DFT results

Within DFT (PBEsol), LiCd₂GaS₄ (I4̄) (remark: without LO-TO splitting) is found to have a highest Γ-point phonon frequency of 396 1/cm.
Sr₄Ir₄Ga₂PbGe (I4mm) was studied in DFT (r2SCAN), where its cell volume per atom equals 24.3 Å³/atom.
Within non-SCC DFTB+LJ (tight binding), phenanthrene (C₁₄H₁₀) is found to have a computed min. direct gap of 3.429 eV.
La2AlSi (Amm2) (-4.5% biaxial strain in the (010) plane, other dimensions held) was studied in PET-OMat-S (machine-learned potential), where its E(ε) − E(0) equals 46.33 meV per atom and its ⟨σ∥⟩ (tension positive) equals -6.592 GPa.
Nb3VCr2Co2 (Pmm2) was studied in r²SCAN+rVV10, where its cell volume per atom equals 13.6 Å³/atom.
Within TM, ZnAl₂B₆ (P6/mmm) (P6/mmm configuration, 50% heteroatomic pairs) is found to have a computed Eg of 0.00 eV.
Within DFT (r2SCAN), Zn2Ga3AlO8 (R-3m) is found to have an effective mass of electrons of 0.28 m_e.
Within rev-vdW-DF2, SnS₂ (P2₁/c) (-3% (100) biaxial strain) is found to have an E(ε) − E(0) of 6.612 meV per atom and a ⟨σ∥⟩ (tension positive) of -1.114 GPa.
TaW₄ (I4/m) was studied in WC, where its DOS within ~0.2 eV of EF equals 0.376 states/eV per atom.
Within DFT (PBEsol), Ti₄PtNiAl₆ (Imm2) is found to have a cell volume per atom of 14.9 Å³/atom.
Within DFT (r2SCAN), In₄Ga₂Sb₃As₃ (P4̄m2) is found to have a C44 of 35.57 GPa, a Hill-averaged Poisson ratio of 0.275, a Vickers hardness (empirical model) of 4.228 GPa, a longitudinal sound velocity vl (polycrystalline) of 4.037 km/s, a shear sound speed (polycrystalline) of 2.250 km/s and a Debye temperature (elastic) of 240.7 K.
As measured, LiBr (Fm-3m) has a static permittivity of 13.25 (tabulated). wurtzite LiBr (P63mc) was studied in DFT (PBEsol), where its static k value equals 4.8.
ZrVSi₂O₇ (C2) (ferromagnetic (001) planes stacked antiferromagnetically) was studied in DFT (r2SCAN), where its cell volume per atom equals 11.7 Å³/atom.
K₂TiFCl₄ (P4/mmm) was studied in SevenNet-0 (machine-learned potential), where its cell volume per atom equals 27.5 Å³/atom.
ordered ZnVSe₁.₅S₁.₅ (Pm) was studied in DFT (r2SCAN), where its formation energy from the elements equals -0.80 eV atom⁻¹.
Within WC, FeCuAl (P4/nmm) (spins up-down-up-down) is found to have a maximum local spin moment of 0.878 Bohr magnetons and a total energy with respect to the ferromagnetically initialised state of 277.0 meV per Fe atom.
Within DFT (PBEsol), CoPt₇Ge₄ (Pm) is found to have a computed Eg of 0.00 eV.
Within DFT (r2SCAN), WAlO₄ (C2/m) (+3% (100) biaxial strain) (remark: doubtful) is found to have an effective mass of electrons of 2.52 m_e.
Within DFT (r2SCAN), HfZr₃SnO₁₀ (R3m) is found to have a directionally averaged hole effective mass (harmonic mean) of 0.872 m_e.
As₂SO₂ (C2) (+4.5% (001) biaxial strain) was studied in HSE12, where its computed Eg equals 3.89 eV.
ordered W₀.₂₅Mo₀.₇₅S₁.₅Se₀.₅ (Imm2) ([001]–[100] shear strain: +5.4%) was studied in r²SCAN+D3(BJ), where its directionally averaged hole effective mass (harmonic mean) equals 0.757 m_e, its E(ε) − E(0) equals 14.35 meV per atom and its shear component of the stress tensor equals 4.568 GPa.
ordered Hf₀.₂₅Ti₀.₇₅O₂ (P422) (fixed HfZr₃O₈ cell) was studied in DFT (r2SCAN), where its strong optical absorption onset E_onset at 10 μm⁻¹ equals 2.915 eV, its reflectance at 589 nm equals 24.83 %, its real refractive index (589 nm) equals 2.986, its imaginary part of the refractive index at 589 nm equals 0.044, its real refractive index (193 nm) equals 2.097 and its imaginary part of the refractive index at 193 nm equals 1.935.
Within SCAN, Cs₂KInCl₄ (Cm) (remark: doubtful: it includes the strain energy of another functional's geometry) is found to have a formation energy from the elements of -1.92 eV atom⁻¹.
In the lab, unstrained YNbO4 (C2/c) shows a band gap of 4.1 eV (powder, absorption edge and luminescence excitation). Within WC, tetragonal YNbO₄ (+2% (001) biaxial strain) is found to have a computed min. direct gap of 3.923 eV.
Within DFT (PBEsol), Pd₃Pt₂Ni₃ (R3m) (ferromagnetic (112̄0) planes stacked antiferromagnetically) is found to have a DOS within ~0.4 eV of EF of 1.864 states/eV per atom, a maximum local spin moment of 0.545 Bohr magnetons and a total energy minus that of the run with ferromagnetic starting moments of 60.24 meV per Ni atom.
Within DFT-LDA, CaGeCl₄ (C2/m) is found to have a directionally averaged hole effective mass (harmonic mean) of 1.139 m_e.
In experiments on SiO2 (P3121), the static permittivity is 4.52 (quartz). α-quartz SiO₂ was studied in DFT (PBEsol), where its static k value equals 4.6.
Pb₃Be₃S₂Se₄ (Cm) (+1.5% strain along the [010] axis, no transverse cell relaxation) was studied in TASK (remark: doubtful), where its effective mass of electrons equals 1.08 m_e.
Within SevenNet-0 (machine-learned potential), Y₂CoPdC (P4/mmm) (-1% (001) biaxial strain) is found to have a cell volume per atom of 17.5 Å³/atom.
Ni5CuGa4 (P4/mmm) (-2.4% biaxial strain in the (001) plane) was studied in SOGGA, where its cell volume per atom equals 11.5 Å³/atom.
Cu₂InGa₄ (C2/m) (+3% (100) biaxial strain) was studied in PET-OMAD-S (machine-learned potential), where its E(ε) − E(0) equals 6.631 meV per atom and its ⟨σ∥⟩ (tension positive) equals 2.068 GPa.
Within rVV10, C₆H₂₂N₂O₆P₂ (P2₁/c) is found to have a formation energy from the elements of -0.67 eV atom⁻¹.